Computed values

Li2TaNbO6 [Pmm2, orthorhombic]
functional: GGA-PBE
average volume per atom: 13 Å3/atom

Cd5ZnS6 [Cm, monoclinic]
functional: r²SCAN
mh* (harmonic average over directions): 0.362 m₀

Ti2Ta2Ru5Al [Amm2]
functional: MACE-MPA-0 (machine-learned potential)
lowest optical phonon frequency at Γ (imaginary shown as negative): 77.97 cm⁻¹

gallium(III) nitride, under an applied pressure of 5 GPa
functional: GFN1-xTB (tight binding)
average volume per atom: 12 Å3/atom
measured: GaN (P63mc) at ambient pressure: volume 11.52 Å³/atom (diffraction)

In2Ga5As7 [P1, triclinic], (100) biaxial strain, ε = -1.2%
functional: r²SCAN
calculated bandgap energy: 0.6 eV

NbIrAl2 [I-4m2]
functional: PET-OMat-S (machine-learned potential)
average volume per atom: 16 Å3/atom

PdIn [Pm-3m], -1.5% uniaxial strain along [001]
functional: r²SCAN
N(E) within ~0.2 eV of EF: 0.317 states/eV per atom
mean carrier speed at the Fermi energy: 11.45 10⁵ m/s
strain energy per atom: 0.565 meV atom⁻¹
stress along the uniaxial loading direction (positive for tension): -0.671 GPa

PbAl2ZrO6 [P4/mmm, tetragonal]
functional: HSEsol
calculated bandgap energy: 2.8 eV

ScGe2SbTe5 [P3m1, trigonal]
functional: rev-vdW-DF2
remark: doubtful
electron effective mass: 0.60 m₀

ordered Sn1.5Si3.5C [P3m1, trigonal], under an applied pressure of 4 GPa
functional: GGA-PBE
N(E) within ~0.4 eV of EF: 0.200 states/eV per atom

FeCo4 [C2/m, monoclinic], +3% strain along [100], no Poisson relaxation
functional: GGA-PBEsol
N(E) within ~0.2 eV of EF: 1.028 states/eV per atom
spin polarization ratio near the Fermi energy: -69.28 %
largest atomic spin magnetic moment: 2.526 Bohr magnetons
stress along the uniaxial loading direction (positive for tension): 11.22 GPa

ordered AlP0.75As0.25 [Amm2, orthorhombic]
functional: GGA-PBE
average volume per atom: 21 Å3/atom